Computed values

Eu2 O12 W3 (space group No. 15) / HSE06 / magnetic moment: 0.71 μB/atom
A-type Pr2O3 (space group P-3m1) / BLYP / formation energy: -3.39 eV/atom [expt.: formation enthalpy = -432.5 kcal/mol (hexagonal, 298 K)]
trigonal Mg$_3$Bi$_2$ / BLYP (remark: from a calculation that gave no moduli) / elastic constant C11: 54.6 GPa / elastic constant C12: 27.0 GPa / elastic constant C13: 13.8 GPa / elastic constant C33: 59.7 GPa / elastic constant C44: 5.0 GPa / elastic constant C66: 13.8 GPa
Co1 Ge3 La1 (space group No. 107) / LDA / magnetic moment: 0.00 μB/atom
Au1 Sc1 (space group No. 221) / HSE06+D3 / lattice constant a: 3.332 Å [expt.: a = 3.369 Å (experimental lattice constant quoted from earlier work)]
orthorhombic PtSi (space group No. 62) / LAK / lattice constant a: 5.702 Å / lattice constant b: 3.606 Å / lattice constant c: 6.008 Å [expt.: a = 5.595, b = 3.603, c = 5.932 Å (diffraction, on the paper's own axes)]
periclase (MgO) / rev-vdW-DF2 / elastic constant C33: 287 GPa / elastic constant C44: 146 GPa / elastic constant C66: 146 GPa [expt.: C44 = 148 GPa (single crystal, 298 K, adiabatic)]
inverse perovskite LiBaF$_3$ / r2SCAN+D3 (remark: of the electrons alone, at long wavelengths) / refractive index: 1.59 / birefringence: 0.000 [expt.: refractive index = 1.544 (powder, at 589 nm, grain immersion)]
Ge1 Ir1 (space group No. 62) / PBEsol / volume: 15.4 Å³/atom [expt.: volume = 15.37 Å³/atom (diffraction)]
Nb1 Se3 (space group No. 11) / vdW-DF3-opt2 / lattice constant a: 10.031 Å / lattice constant b: 3.479 Å / lattice constant c: 15.531 Å / cell angle β: 108.09 degrees
Ba1 Cu2 Ge1 S4 (space group No. 152), on the r2SCAN structure / PBE0 / calculated least direct gap: 3.06 eV [expt.: band gap = 2.49 eV (UV-vis diffuse reflectance)]
B8 Ce15 N25 (space group No. 167) / PBEsol / formation energy: -1.49 eV/atom
double perovskite Cs$_2$NaFeCl$_6$ (space group No. 225) / optB86b-vdW / lattice constant a: 10.289 Å [expt.: a = 10.34 Å (295 K, powder X-ray diffraction)]
Cu1 K2 Nb1 S4 (space group No. 70), on the r2SCAN+rVV10 structure / DD-r2SCANH with spin-orbit coupling / calculated least direct gap: 3.93 eV
wurtzite-stannite Cu$_2$CdGeS$_4$ (space group No. 31) / revTPSS / volume: 19.9 Å³/atom [expt.: volume = 19.85 Å³/atom (diffraction)]
β-FeSO$_4$ / B3LYP / calculated band gap: 3.94 eV